MgAl3B8 (magnesium aluminum boride) in P6/mmm / DFT-r2SCAN / V/N: 8.7 Å³ per atom
ThOBr in P4/nmm / r2SCAN+rVV10 / photon-energy span of the hyperbolic band: 0.00 eV / CIE 1976 a,b chroma: 26 / perceptual lightness L*: 48 / color coordinate a*: -2 / CIE b*: 26 / smallest principal value of ħω_p: 0.73 eV
Cu7Be6 in R-3m, spin-orbit: if heavy / isotropic Eliashberg theory in r2SCAN / superconducting critical temperature T_c (isotropic Migdal–Eliashberg, r2SCAN, with any spin–orbit coupling correction): 0.5 K
MnPd3O8 in R-3m / DFT-HSE06 / maximum local magnetic moment: 2.64 μ_B / volume magnetization μ_0M: 0.00 T / ferromagnetic stabilization energy relative to the lowest competing magnetic order: -11 meV per magnetic atom
Li2MgMn3GeAs2 in P4/nmm, (001) surface / DFT-r2SCAN / electron work function: 2.70 eV
WMoSe4 in P-6m2 / DD-RSH-CAM with spin-orbit coupling / calculated band-gap energy: 1.29 eV; vs measured: Mo0.5W0.5Se2 (monolayer, P63/mmc): optical gap 1.65 eV (monolayer, 12 K, photoluminescence)
SrPtTeO6 in P312 / DFT-HSE06 / calculated smallest direct band-gap energy E_g,dir: 4.15 eV
BeW6O12 in R3 / r2SCAN, at 300 K with vibrations / mean atomic volume at T = 300 K (r²SCAN, lattice vibrations included): 12.28 Å³ per atom